r²SCAN+rVV10 gives ZrPdSi₂ (zirconium palladium silicide) in Pmn2₁ (lattice parameters set to ZrNiSi₂ values) a calculated band gap of 0.00 eV.
DFT-HSE06 gives Ta₂O₅ (tantalum oxide) in Cmmm a calculated band gap of 3.64 eV. In the lab, Ta2O5 (phase not stated) shows a band gap of 4.0 eV.
DFT-PBE gives wurtzite ZnTe in P6₃mc (under biaxial strain of +0.8% in the (0001) plane) a calculated band gap of 1.07 eV. When ZnTe (P63mc) is measured, the band gap is 2.3 eV (nanostructure, micro-photoluminescence of single nanowires at room temperature).
DFT-PBE predicts that Al₂CO in P6̄m2 has a calculated band gap of 1.77 eV.
DFT-PBEsol predicts that Al₂TiO₅ (aluminum titanium oxide) in Cmc2₁ (uniaxial strain ε = +2% along [010]) has a calculated band gap of 3.24 eV.
DFT-PBE predicts that ScIn₃Ga₂As₆ (scandium indium gallium arsenide) in Cm has a calculated band gap of 0.24 eV.
DFT (LDA) gives intermetallic FePdCo₂ in I4/mmm (under biaxial strain of +2.4% in the (001) plane) a calculated band gap of 0.00 eV.
DFT-PBEsol predicts that SnSiO4 in F-43m (on the lattice of GeSiO4) has a calculated band gap of 4.40 eV.
DFT-PBEsol predicts that MgSO4 in Cmcm (-2.25% uniaxial strain along [010], other dimensions held) has a calculated band gap of 5.74 eV.
optB86b-vdW gives AgYTe₂ (silver yttrium telluride) in P4/mmm (under an applied pressure of 1 GPa) a calculated band gap of 0.00 eV.
DFT-PBE gives YNbO4 in P2/c (started as P2/c) a calculated band gap of 3.39 eV. Measurements on YNbO4 (monoclinic fergusonite, C2/c) find a band gap of 4.55 eV (powder, UV-vis diffuse reflectance).
DFT-HSE06 gives LiBiGe₂O₆ in P4/mmm a calculated band gap of 2.20 eV.
DFT-PBE predicts that HfZr₂CrF₁₂ (hafnium zirconium chromium fluoride) in R3̄m has a calculated band gap of 0.00 eV.
DFT-r2SCAN gives intermetallic CeHgSn in P6₃mc a calculated band gap of 0.00 eV.
HSE06@PBE gives SnS₂ (tin sulfide) in Fd3̄m a calculated band gap of 1.87 eV. In experiments on SnS2 (P-3m1), the band gap is 2.34 eV (indirect absorption edge at 5-300 K).
GW (G0W0@PBEsol) gives Hf₂ZrGeO₈ in Amm2 a calculated band gap of 4.02 eV.
rSCAN predicts that NiSi in Cmmm (on the lattice of TiSi) has a calculated band gap of 0.00 eV. Experiment gives unstrained NiSi (Pnma) a band gap of 0 eV (metallic, no gap).
PW91+U predicts that Li₄ZrTiSi₂O₁₀ in P4mm has a calculated band gap of 3.75 eV.
DFT (LDA) gives InGaO3 in R3c (+1.6% biaxial strain in the (11-20) plane) a calculated band gap of 1.54 eV. As measured, unstrained InGaO3 (β-Ga2O3 type, C2/m) has a band gap of 3.3 eV (approximate).
DFT-PBEsol predicts that rhombohedral CdSnO₃ has a calculated band gap of 1.04 eV. Experiment gives it a band gap of 3.07 eV (ilmenite).
DFT-r2SCAN gives HfZrO4 in P-4m2 (-2.25% biaxial strain in the (001) plane, other dimensions held) a calculated band gap of 4.80 eV.
HSE03 predicts that SnO (tin oxide) in Pmn2₁ (under biaxial strain of -3% in the (010) plane) has a calculated band gap of 1.88 eV. Experimentally, unstrained SnO (P4/nmm) has a band gap of 0.7 eV.
DFT-PBEsol predicts that PbTiN₂ (lead titanium nitride) in P4/nmm has a calculated band gap of 0.00 eV.
optB88-vdW predicts that In₂GaAlO₆ (indium gallium aluminum oxide) in Cm (under +1.12% shear between [100] and [010]) has a calculated band gap of 2.03 eV.
DFT-PBEsol predicts that KSrZrNbO₆ in P4₂/mmc has a calculated band gap of 2.33 eV.
HSE03 gives 2H-CuInO₂ a calculated band gap of 1.45 eV.
DFT-HSE06 predicts that LuAl3N4 in P3m1 has a calculated band gap of 3.98 eV.
DFT-PBE predicts that intermetallic InCuNiSn in F4̄3m (lattice parameters set to AuCuNiSn values) has a calculated band gap of 0.00 eV.
GW (G0W0@PBE) predicts that ScCu₂GaO₄ (scandium copper gallium oxide) in P3̄m1 has a calculated band gap of 2.21 eV.
DFT (LDA) gives Ag2CuSn in Pmn21 (-3.6% biaxial strain in the (001) plane) a calculated band gap of 0.00 eV.
HSE06@PBE gives Mg₆S₃Te₂Se in P31m (under biaxial strain of +1% in the (0001) plane) a calculated band gap of 2.77 eV.
r²SCAN+rVV10 predicts that TiNbSiGe in Pmm2 (under biaxial strain of +1% in the (001) plane) has a calculated band gap of 0.00 eV.